r2SCAN run on B3Sb2As (space group Imm2), (100) surface, 3.6 Å film finished: ionization potential = 5.22 eV
PBEsol run on Sn4Si7Ge (space group Cm) finished: density = 4.175 g/cm³, mean distance to the nearest neighbour = 2.442 Å, lattice constant a = 17.94 Å, lattice constant b = 4.112 Å, lattice constant c = 8.242 Å, β of the conventional cell = 103.3 °
PBE run on TeS3 (space group Im-3m), (111) surface, 6.4 Å film finished: density of states within about 0.2 eV of the Fermi level = 0.810 states/eV per atom
PBE run on (010) monoclinic Ge₂SiN₄ surface (space group P2₁/m, No. 11), 6.1 Å thick layer finished: surface energy = 2.06 J/m²
PBE run on Li4GeSiS6 (space group Cm), (010) surface, 17.7 Å film finished: surface energy = 0.22 J/m²
LDA run on monoclinic In₄Ga₃As₇ (space group Cm, No. 8), neutral indium monovacancy (V_In) (site 2 of 4), 42-atom host supercell (remark: doubtful: the moment doesn't fit the electron count, so bands are partly filled on this k-mesh) finished: calculated gap between filled and empty levels = 0.000 eV
PBEsol run on (001) rocksalt ZnO surface (space group Fm3̄m, No. 225), 12.8 Å thick layer finished: electron affinity = 4.42 eV [experimental value: ZnO (P63mc): electron affinity 4.17 eV (conduction band minimum relative to vacuum)]
r2SCAN run on wurtzite AlP (space group P63mc), (10-10) surface, 10.0 Å film finished: ionization potential = 5.93 eV
HSE06@PBE run on (112̄0) trigonal ordered Ga₀.₅Al₀.₅N surface (space group P3m1, No. 156), 7.9 Å thick layer finished: calculated band gap = 3.28 eV
WC run on trigonal ordered Mg₀.₂₅Zn₀.₇₅O (space group P3m1, No. 156), lanthanum replacing magnesium (La_Mg), 1 of 4 replaced finished: calculated widest gap near the Fermi level = 0.925 eV, calculated gap between filled and empty levels = 0.000 eV [experimental value: Mg0.25Zn0.75O (alloy, wurtzite, P63mc): band gap 3.8 eV (film, 300 K, optical absorption)]
PBE run on (110) tetragonal SnSe₂ surface (space group I4̄2d, No. 122), 8.9 Å thick layer finished: ionization potential = 6.12 eV
MACE-MPA-0 (machine-learned potential) run on rhombohedral ordered PdTe₁.₇₅Se₀.₂₅ (space group R3, No. 146) finished: transverse speed of sound in a polycrystal = 1.681 km/s, elastic Debye temperature = 193.2 K
PBE run on (111) alpha-Sn surface (space group Fd3̄m, No. 227), H-terminated 11.3 Å slab finished: electron affinity = 4.19 eV
PW91 run on (110) monoclinic Lu₂Si₂O₇ surface (space group C2/m, No. 12), 10.6 Å thick layer finished: electron affinity = 2.35 eV
RPBE run on Hf5Co4Ni (space group P4/mmm), Sc substituting for Hf (site 3 of 3), 20% Sc (remark: doubtful) finished: density of states within about 0.4 eV of the Fermi level = 0.764 states/eV per atom, net spin moment of the cell = 2.329 μB, largest spin moment on one atom = 0.796 μB
PBEsol run on cubic ZrTa₃C₄ (space group Pm3̄m, No. 221) finished: bulk modulus = 318 GPa